Computed values

Compound	Space group	System	Functional	Remark	Result	measured
ordered Ge0.5Si2Sn0.5C2	I-4	Ga dopant on a Ge site, 1 in 4	DD-r²SCANH	-	calculated maximum gap around the Fermi energy 1.116 eV; calculated gap between the highest occupied and lowest unoccupied levels 0.000 eV; total magnetic moment per cell 1 Bohr magnetons; maximum spin magnetic moment on a single atom 0.170 Bohr magnetons	-
In2Al3P3As2	Imm2	-	PBEsol	-	calculated maximum gap around the Fermi energy 1.196 eV; calculated gap between the highest occupied and lowest unoccupied levels 1.196 eV	-
Cu3Ga3Se2Te4	C2	Cd dopant on a Cu site (site 1 of 3), 1 in 6	HSE06	-	calculated maximum gap around the Fermi energy 0.852 eV; calculated gap between the highest occupied and lowest unoccupied levels 0.000 eV	-
SiO2	C2	vanadium dopant on a Si site (site 4 of 4), 5% V	DSH	doubtful	calculated maximum gap around the Fermi energy 8.570 eV	undoped SiO2 (phase not stated): band gap = 9.0 eV (indirect)
SnHfGe2O7	C2	-	HSE06	-	calculated maximum gap around the Fermi energy 4.044 eV; calculated gap between the highest occupied and lowest unoccupied levels 4.044 eV	-
2H-SiC	-	-	WC	-	calculated maximum gap around the Fermi energy 2.155 eV; calculated gap between the highest occupied and lowest unoccupied levels 2.155 eV	band gap = 3.2 eV (2H)
Ca2HgI4	R-3m	neutral Hg vacancy, 28-atom cell	rVV10	-	calculated maximum gap around the Fermi energy 2.971 eV; calculated gap between the highest occupied and lowest unoccupied levels 2.971 eV	-
B5N3P2	Imm2	neutral B-on-P antisite defect, 70-atom cell	SCAN0	-	calculated maximum gap around the Fermi energy 1.876 eV; calculated gap between the highest occupied and lowest unoccupied levels 1.876 eV	-
K4Y2Sb2Se7I	Cm	close pair	r2SCAN	-	calculated maximum gap around the Fermi energy 1.248 eV; calculated gap between the highest occupied and lowest unoccupied levels 1.248 eV	-
NaHCN2	Pbcm	P dopant on a N site (4-fold site), 12.5% P	B3PW91	-	calculated maximum gap around the Fermi energy 4.379 eV; calculated gap between the highest occupied and lowest unoccupied levels 4.379 eV	-
Pb7Se3Te4	Cm	Cd dopant on a Pb site (site 2 of 7), 1 in 21	HSE06	-	calculated maximum gap around the Fermi energy 0.884 eV; calculated gap between the highest occupied and lowest unoccupied levels 0.884 eV	-
Zn2TiO4	Imma	Li substituting for Zn (4-fold site), 1 in 8	PBEsol	-	calculated maximum gap around the Fermi energy 1.702 eV; calculated gap between the highest occupied and lowest unoccupied levels 0.000 eV	undoped Zn2TiO4 (cubic inverse spinel, Fd-3m): optical gap = 3.56 eV (direct Tauc plot, phase assigned within multiphase powder, diffuse reflectance Tauc plot)
chalcopyrite AgInS2	I-42d	Pd substituting for In, 1 in 10	SCAN	-	calculated maximum gap around the Fermi energy 0.381 eV; calculated gap between the highest occupied and lowest unoccupied levels 0.000 eV	undoped AgInS2 (chalcopyrite, I-42d): band gap = 1.9 eV
YCuS2	P212121	-	DSH	-	calculated maximum gap around the Fermi energy 2.525 eV; calculated gap between the highest occupied and lowest unoccupied levels 2.525 eV	-
alpha-Zn3P2	P42/nmc	Se substituting for P (site 2 of 3), 1 in 16	r2SCAN	-	calculated maximum gap around the Fermi energy 0.710 eV; calculated gap between the highest occupied and lowest unoccupied levels 0.000 eV	undoped Zn3P2 (P42/nmc): band gap = 1.5 eV (300 K, direct)
SrSn4Se5	C2/m	P dopant on a Se site (site 2 of 3), 1 in 15	HSE06	doubtful: the cells may differ in a second way, such as a distortion that only some of them made, so their differences needn't come from the stated change	calculated maximum gap around the Fermi energy 0.468 eV	-
K2NaGaI4	P2/m	neutral I vacancy (next to 2 Ga, 3 K and 1 Na), 32-atom cell	LDA	-	calculated maximum gap around the Fermi energy 2.106 eV; calculated gap between the highest occupied and lowest unoccupied levels 0.364 eV	-
Zr2S3Se	C2/m	-	HSE06+D3(BJ)	-	calculated maximum gap around the Fermi energy 1.072 eV; calculated gap between the highest occupied and lowest unoccupied levels 1.072 eV	-
K2PtTe2	C2/m	neutral missing Pt atom, 35-atom cell	r2SCAN	-	calculated maximum gap around the Fermi energy 0.820 eV; calculated gap between the highest occupied and lowest unoccupied levels 0.226 eV	-
HgZn2S2Se	P3m1	Ag dopant on a Hg site, 1 in 4	r²SCAN+D3(BJ)-ATM	doubtful: the moment doesn't fit the electron count, so bands are partly filled on this k-mesh	calculated maximum gap around the Fermi energy 1.023 eV; calculated gap between the highest occupied and lowest unoccupied levels 0.000 eV	-
KNa2Cu3P2	R-3m	-	HSE06	-	calculated maximum gap around the Fermi energy 1.284 eV; calculated gap between the highest occupied and lowest unoccupied levels 1.284 eV	-
AuPO4	C2/c	Se dopant on an O site (site 2 of 2), 12.5% Se	HSE06	doubtful	calculated maximum gap around the Fermi energy 2.453 eV	-
NaAgF4	I4/mcm	neutral interstitial O atom, 24-atom cell	TM	-	calculated maximum gap around the Fermi energy 2.299 eV; calculated gap between the highest occupied and lowest unoccupied levels 1.173 eV	-
Ba3V2O8	R-3m	P dopant on an O site (5-fold site), 3.12% P	PBEsol	doubtful	calculated maximum gap around the Fermi energy 1.605 eV	undoped Ba3V2O8 (R-3m): band gap = 3.8 eV (powder, diffuse reflectance)